Computed values

Formula & Symmetry & Case & Functional & Result & experimental value \\
\hline
Ga2PSb & P3m1, No. 156 & - & PET-OMAD-S (machine-learned potential) & elastic stiffness constant C44 25.43 GPa; Poisson's ratio from the Hill-averaged bulk and shear moduli 0.281; empirical Vickers hardness estimate 4.693 GPa; vL (polycrystal) 4.503 km s⁻¹; transverse acoustic velocity vT in polycrystalline form 2.483 km s⁻¹; θD from elastic constants 285.4 K & - \\
TiNi2Sn & Fm-3m & - & LDA & elastic stiffness constant C44 82.81 GPa; Poisson's ratio from the Hill-averaged bulk and shear moduli 0.396 & - \\
NbSiC2 & P3m1, No. 156 & - & PET-OMat-S (machine-learned potential) & elastic stiffness constant C44 38.78 GPa; Poisson's ratio from the Hill-averaged bulk and shear moduli 0.320; vL (polycrystal) 7.690 km s⁻¹; transverse acoustic velocity vT in polycrystalline form 3.959 km s⁻¹; θD from elastic constants 569.1 K & - \\
CaCN2 & R-3m & at 4 GPa & PBEsol & elastic stiffness constant C44 -1.59 GPa & - \\
NaCl-type SnSb & - & - & PBEsol & elastic stiffness constant C44 15.86 GPa; Poisson's ratio from the Hill-averaged bulk and shear moduli 0.293; vL (polycrystal) 3.711 km s⁻¹; transverse acoustic velocity vT in polycrystalline form 2.007 km s⁻¹; θD from elastic constants 219.0 K & SnSb (rhombohedral, incommensurately modulated superlattice, R-3m): Debye temperature 208 K (calorimetric, specific heat) \\
NbVC & P3m1, No. 156 & - & PET-OMat-S (machine-learned potential) & elastic stiffness constant C44 55.69 GPa; Poisson's ratio from the Hill-averaged bulk and shear moduli 0.338; vL (polycrystal) 6.711 km s⁻¹; transverse acoustic velocity vT in polycrystalline form 3.322 km s⁻¹; θD from elastic constants 476.8 K & - \\
Li2RhGa & F-43m & - & PBEsol & elastic stiffness constant C44 64.96 GPa; Poisson's ratio from the Hill-averaged bulk and shear moduli 0.313; vL (polycrystal) 4.901 km s⁻¹; transverse acoustic velocity vT in polycrystalline form 2.557 km s⁻¹; θD from elastic constants 362.7 K & - \\
epsilon-ZrH2 & - & - & PET-OMAD-S (machine-learned potential) & elastic stiffness constant C44 22.92 GPa; Poisson's ratio from the Hill-averaged bulk and shear moduli 0.416; vL (polycrystal) 5.230 km s⁻¹; transverse acoustic velocity vT in polycrystalline form 1.981 km s⁻¹; θD from elastic constants 322.6 K & - \\